DFT results

When CuGaTeS (I2$_{1}$2$_{1}$2$_{1}$) is calculated with r2SCAN+rVV10, the average volume per atom is 22.4 Å3/atom.

We ran r2SCAN meta-GGA on CsCl-type MnHg and found that its average volume per atom is 18.3 Å3/atom. In the lab, MnHg (Pm-3m) shows a volume of 18.38 Å³/atom (diffraction).

When YCu$_{3}$Te$_{3}$ (R$\bar{3}$) is calculated with r2SCAN meta-GGA, the average volume per atom is 23.9 Å3/atom.

We ran r2SCAN meta-GGA on Ti$_{3}$CuO (Cmcm) and found that its average volume per atom is 13.0 Å3/atom.

When Tb$_{2}$(CN$_{2}$)$_{3}$ (C2/m) is calculated with rev-vdW-DF2, the average volume per atom is 12.8 Å3/atom.

When GeAsSe (Pnna) is calculated with r2SCAN+rVV10, the average volume per atom is 25.7 Å3/atom. Experiment gives GeAsSe (Pnna) a volume of 24.94 Å³/atom (diffraction).

We ran r2SCAN+rVV10 on HgIn4Te3 (P2/c) and found that its average volume per atom is 29.2 Å3/atom.

We ran r2SCAN meta-GGA on CdZnTeS (R3m) and found that its average volume per atom is 26.9 Å3/atom.